DFT results

Within r2SCAN, LiLa3Ge3 in Cmcm is found to have a V/N of 26.2 A^3/atom.

Within HSE06, YInN2 in Pna21 is found to have a V/N of 16.6 A^3/atom.

Within r²SCAN+rVV10, MgCuAl3 in Pnma is found to have a V/N of 16.7 A^3/atom.

Hg8Cd15MoSe16S8 in P1 was studied in r²SCAN+rVV10, where its V/N equals 27.4 A^3/atom.

LaGaSn in P3m1 was studied in r²SCAN+rVV10, where its V/N equals 26.7 A^3/atom.

GaAl16As15S48 in Cm was studied in optB86b-vdW, where its V/N equals 21.7 A^3/atom.

Within r²SCAN+rVV10, Bi2MgO5 in Pbca is found to have a V/N of 13.5 A^3/atom.

Within r2SCAN, La2Au5Ge3 in P4mm is found to have a V/N of 21.3 A^3/atom.

Within r²SCANh, LiAg7Rh8S16 in Cm is found to have a V/N of 19.2 A^3/atom.

Ba3Au4Sb4 in C2/m was studied in r²SCAN+rVV10, where its V/N equals 28.9 A^3/atom.

Within HSE06, Zr3O3N2 in Cmcm is found to have a V/N of 14.2 A^3/atom.

Within r²SCAN+rVV10, In2Te2Se in R-3m is found to have a V/N of 29.4 A^3/atom.

Within r²SCAN+rVV10, BiTeSe3 in P1 is found to have a V/N of 31.9 A^3/atom.

Within r2SCAN, Zr4NbC4 in I4/m is found to have a V/N of 14.1 A^3/atom.

V7O13 in P-1 was studied in r²SCAN+U, where its V/N equals 10.1 A^3/atom. When it is measured, the volume is 9.93 Å³/atom (diffraction).

BeZnSi2As4 in I-4 was studied in HSE06, where its V/N equals 20.2 A^3/atom.